EuAgSeF [P4/nmm] (uniaxial [110] strain of +2%) was studied in PET-OMat-S (machine-learned potential), where its average volume per atom equals 20.2 A^3/atom. Experiment gives unstrained EuAgSeF (P4/nmm) a volume of 19.89 Å³/atom (293 K, diffraction).

Mn2FeSn3 [Cmmm] was studied in LDA, where its average volume per atom equals 17.0 A^3/atom.

Hg4Se3Te [Amm2] was studied in Stillinger-Weber (force field), where its average volume per atom equals 29.5 A^3/atom.

WMo2S4Te2 [Cm] (uniaxial [010] strain of +1%) was studied in rVV10, where its average volume per atom equals 21.3 A^3/atom.

Within r²SCAN, InAl3P2As2 [P3m1] is found to have an average volume per atom of 23.0 A^3/atom.

AgHg2GaS4 [I-42m] (biaxial ε∥ = -1%, (001) plane) was studied in r²SCAN, where its average volume per atom equals 23.6 A^3/atom.

W4MoC5 [P-6m2] was studied in PET-OMat-S (machine-learned potential), where its average volume per atom equals 10.5 A^3/atom.

TiCu2 [Cmcm] was studied in vdW-DF-cx, where its average volume per atom equals 13.0 A^3/atom.

Within EAM (force field), L10 NiPt is found to have an average volume per atom of 12.6 A^3/atom.

ordered In0.75Ga0.25As [Pmm2] was studied in r2SCAN+D4, where its average volume per atom equals 26.7 A^3/atom.

YAl3O6 [R-3] was studied in r2SCAN+D3(BJ)-ATM, where its average volume per atom equals 10.4 A^3/atom.

Within MACE-MPA-0 (machine-learned potential), Y2Cu3Zn [R-3m] is found to have an average volume per atom of 17.6 A^3/atom.

ordered Zn0.5Hg0.5Te [Pmn21] (at a pressure of 1 GPa) was studied in OFR2, where its average volume per atom equals 30.4 A^3/atom.

ScTa5 [P-62m] was studied in HSE06, where its average volume per atom equals 19.4 A^3/atom.

Within SevenNet-0 (machine-learned potential), Hf2CuNi [Amm2] is found to have an average volume per atom of 16.7 A^3/atom.

Within SCAN+rVV10, La2Se2S [R-3m] is found to have an average volume per atom of 31.8 A^3/atom.

Within PBEsol, MgScGa6 [P4/mmm] is found to have an average volume per atom of 17.1 A^3/atom.

W2Al [I4/mcm] was studied in PET-OMat-S (machine-learned potential), where its average volume per atom equals 15.6 A^3/atom.

Within TM, ScPdCuSn [F-43m] is found to have an average volume per atom of 16.6 A^3/atom.

La6MoO12 [R-3] was studied in MACE-MPA-0 (machine-learned potential), where its average volume per atom equals 16.2 A^3/atom.

KCO3 [R-3c] was studied in r²SCAN, where its average volume per atom equals 17.5 A^3/atom. Experimentally, KCO3 (P21/c) has a volume of 15.33 Å³/atom (diffraction).

Hf3C2N [P-3m1] was studied in r2SCAN+SOC, where its average volume per atom equals 12.2 A^3/atom.

Within PBEsol, In3GaN2As2 [Cm] is found to have an average volume per atom of 19.7 A^3/atom.

Within r²SCAN, Pb5Se4Te [R3m] is found to have an average volume per atom of 33.7 A^3/atom.